First-principles data

CaGeAs [P21/c] by r2SCAN+rVV10 → bulk modulus K 51 GPa
SbTe$_2$ [C2/m] by r2SCAN+rVV10 → bulk modulus K 20 GPa
NbZn$_2$Al [P4/mmm] by DFT (r2SCAN) → bulk modulus K 137 GPa
ZnAlNS [Pca2$_1$] by DFT (r2SCAN) → bulk modulus K 130 GPa
CeGd$_3$O$_6$ [Ia$\bar{3}$] by DFT (r2SCAN) → bulk modulus K 137 GPa
LiHg2Cd8RuS12 [P1] by r2SCAN+rVV10 → bulk modulus K 57 GPa
Ni2NbBO6 [Pnma] by r2SCAN+U → bulk modulus K 194 GPa
BiGaHf$_2$Ti$_4$O$_{16}$ [P$\bar{1}$] by r2SCAN+rVV10 → bulk modulus K 188 GPa
LaRhAsO [P4/nmm] by DFT (r2SCAN) → bulk modulus K 97 GPa
Pr$_5$As$_2$O$_{10}$Cl [C2/m] by DFT (r2SCAN) → bulk modulus K 97 GPa
sodalite-type Sr$_4$Al$_6$WO$_{16}$ [I$\bar{4}$3m] by DFT (r2SCAN) → bulk modulus K 86 GPa
ZrCuH [P4/nmm] by DFT (r2SCAN) → bulk modulus K 137 GPa
YMgB$_5$O$_{10}$ [P2$_1$/c] by DFT (r2SCAN) → bulk modulus K 159 GPa
Lu6Zr13N20 [I4/m] by DFT (r2SCAN) → bulk modulus K 226 GPa
AgRh$_2$Se$_4$ [Fd$\bar{3}$m] by r2SCAN+rVV10 → bulk modulus K 97 GPa
MnHf$_4$N$_5$ [I4/m] by DFT (r2SCAN) → bulk modulus K 260 GPa
Mn2ScSbO6 [C2/c] by r2SCAN+U → bulk modulus K 146 GPa
LuAuO$_2$ [R$\bar{3}$m] by DFT (r2SCAN) → bulk modulus K 134 GPa
TbLu$_3$Br$_6$ [P2/m] by r2SCAN+rVV10 → bulk modulus K 15 GPa
SrY$_2$Se$_4$ [Pnma] by r2SCAN+rVV10 → bulk modulus K 56 GPa
GaGeAsO$_6$ [P4$_2$nm] by DFT (r2SCAN) → bulk modulus K 238 GPa
Zr$_{15}$Ag$_2$Hg$_2$Sb [R$\bar{3}$c] by r2SCAN+rVV10 → bulk modulus K 111 GPa
TaRu$_3$ [Pm$\bar{3}$m] by DFT-PBEsol → bulk modulus K 306 GPa
ordered Hf$_{2.5}$Ti$_{0.5}$Te$_2$ [Cmmm] by r2SCAN+D4 → bulk modulus K 47 GPa
Rb$_2$Sb$_4$O$_{11}$ [C2/m] by DFT (r2SCAN) → bulk modulus K 83 GPa
LiBi$_3$O$_8$ [Cmmm] by r2SCAN+rVV10 → bulk modulus K 118 GPa
CaIrIn$_2$ [Pnma] by DFT (r2SCAN) → bulk modulus K 80 GPa
Y$_4$SbTe$_4$ [I4/m] by DFT (r2SCAN) → bulk modulus K 46 GPa
Bi$_2$O$_3$ [Fd$\bar{3}$m] by DFT (r2SCAN) → bulk modulus K 31 GPa [measured: Bi2O3 (alpha, monoclinic, P21/c): bulk modulus = 85.4 GPa (powder, 300 K, high-pressure synchrotron XRD)]
LiMg$_2$Ni [Fm$\bar{3}$m] by DFT (r2SCAN) → bulk modulus K 58 GPa
Ni$_3$GaSi$_5$ [Imm2] by DFT (r2SCAN) → bulk modulus K 163 GPa
BaAg$_{23}$ZnNi$_7$F$_{48}$ [P$\bar{1}$] by r2SCAN+U → bulk modulus K 73 GPa